First-principles data

| Crystal | Symmetry | experimental value | Theory | ε_∞ (r2SCAN) |
|---|---|---|---|---|
| ScNbO4 | C2/c | - | DFT-r2SCAN | 5.16 |
| Ga2BiP | I-42d | - | DFT-r2SCAN | 17.33 |
| BaZn(CN2)2 | Pbca | - | DFT-r2SCAN | 3.45 |
| SrAg2SnS4 | I222 | - | DFT-r2SCAN | 6.43 |
| Cd5Te4Se | I-4 | - | DFT-r2SCAN | 7.33 |
| TlInS2-III | P63/mmc | TlInS2 (C2/c): electronic permittivity = 6.55 (in the basal plane, 300 K, Wemple-DiDomenico fit to the visible and near-infrared index) | DFT-r2SCAN | 8.76 |
| Ag16SnSi7S24 | P1 | - | DFT-r2SCAN | 5.86 |
| orthorhombic ZnGeN2 | Pna21 | - | DFT-r2SCAN | 5.49 |
| Sr2HfO4 | P42/ncm | - | DFT-r2SCAN | 3.76 |
| CdAs2 | I4122 | electronic permittivity = 10 (high-frequency reflectivity) | DFT-r2SCAN | 12.44 |
| BaSnO2 | C2/c | - | DFT-r2SCAN | 5.16 |
| Ag2BeSiS4 | I-4 | - | DFT-r2SCAN | 5.85 |
| CuGaO2 | Pna21 | - | DFT-r2SCAN | 5.69 |
| AgSbS | Pnma | - | DFT-r2SCAN | 11.06 |
| NiAs-type MgTe | - | - | DFT-r2SCAN | 7.60 |
| BSe | R-3m | - | DFT-r2SCAN | 6.78 |